We ran r2SCAN+U on Sr3CaMn2O8 (P4mm) and found that its computed bandgap is 1.25 eV.

When S5Sc2Sn (Imm2, no. 44) is calculated with r²SCAN, the B0 is 50 GPa.

As measured, MoO4Pb (I41/a) has a refractive index of 2.39 (at 633 nm) and a size of the birefringence of 0.12 (wulfenite, single crystal, at 589 nm). We ran HSE06 with independent particles, at long wavelengths on wulfenite (MoO4Pb) (wavelength: 589) and found that its independent-particle refractive index n(λ → ∞) from the HSE06 band structure is 2.21 and its static birefringence Δn (HSE06, IPA) is 0.070.

We ran r²SCAN on BeO4Se (C222_1, no. 20) and found that its high-frequency dielectric constant ε∞ (r2SCAN) is 2.75.

We ran scattering in proportion to the density of states in r2SCAN with spin-orbit coupling on ordered Mg0.5Cd0.5Te2 (R-3, no. 148) (temperature: 900, doping: 19) and found that its n-type Seebeck coefficient S (10¹⁹ cm⁻³, 900 K, DOS-proportional scattering) is -418 uV/K and its thermopower at 900 K for 10¹⁹ cm⁻³ hole doping with a scattering rate proportional to the density of states is 429 uV/K.

We ran phonons at Γ and the response to a field (r2SCAN+rVV10) on Cu6HfITaTe7 (R3m, no. 160) (temperature: 300, bands: hse06, carriers: electrons, doping: 19) and found that its static permittivity entered in the AMSET transport calculation is 8.6 and its ħω_po is 16 meV.

We ran r²SCAN on the (100) surface of TlAuS (Cmcm) and found that its surface energy γ is 0.15 J m⁻².

We ran r²SCAN on ScMg4Hf3Ir8 (Pm-3m) and found that its line resistivity at 8 nm linewidth and 300 K (square cross-section, r2SCAN) is 17.5 uOhm cm.

When the (010) surface of Ag2HgO4Si (Fmm2, no. 42) is calculated with r²SCAN, the IP is 6.16 eV.

When PbSnTeO6 (Pna21) (temperature: 300) is calculated with Boltzmann equation in PET-MAD, on a structure that the potential relaxed and DFT didn't, the Tr(κL)/3 at 300 K (BTE, ML interatomic potential) is 3.46 W/mK, the Tr(κL)/3 of the isotope-pure crystal at 300 K from the phonon Boltzmann equation with an ML interatomic potential is 3.48 W/mK, the average phonon linewidth-to-frequency ratio at 300 K from the Boltzmann transport equation with a machine-learned interatomic potential is 1.69 %, the wave-like tunneling fraction of κL at 300 K from the Boltzmann transport equation with a machine learning potential is 9.72 %, the relative contribution of four-phonon processes to the scattering of heat-carrying modes at 300 K, from the Boltzmann transport equation with a machine-learned potential is 5.2 % and the cutoff MFP giving half of the total lattice thermal conductivity at 300 K by the BTE with a machine-learned force field is 35.5 nm.

Measurements on Pt3Zr (Pm-3m) find a volume of 15.88 Å³/atom (diffraction). When Pt3Zr (P6_3/mmc, no. 194) is calculated with r2SCAN+rVV10, the mean atomic volume is 16.1 Å3/atom.

We ran r²SCAN on wayneburnhamite (Ca2O11Pb3Si3) (temperature: 300) and found that its r2SCAN BTE lattice thermal conductivity along c at 300 K is 0.84 W/mK.

When CdZnSb4 (F222) (temperature: 600, bands: hse06, carriers: electrons, doping: 19) is calculated with phonons at Γ and the response to a field (r2SCAN+rVV10), the static permittivity entered in the AMSET transport calculation is 31.0 and the ħω_po is 11 meV.

Measurements on O2V (α) find a formation enthalpy of -715.5 kJ/mol, or -2.4718 eV/atom (298 K). We ran r2SCAN+D4 on O2V (P4/nmm, no. 129) and found that its ΔHf is -2.55 eV/atom.

We ran r²SCAN on the (121) surface of B4IrMo5 (P4/m, no. 83) and found that its surface energy γ is 2.65 J m⁻².

When Au6LiMn (Fm-3m, no. 225) (double counting: fixed, bands: r2scan, kelvin: 600) is calculated with r2SCAN+DMFT at 600 K with a fixed double counting (remark: with mostly assumed scattering), the S²σ (paramagnetic, DMFT, T = 600 K) is 25.8 μW/(cm K²) and the paramagnetic-state electron thermal conductivity at 600 K from dynamical mean-field theory is 30.5 W/mK.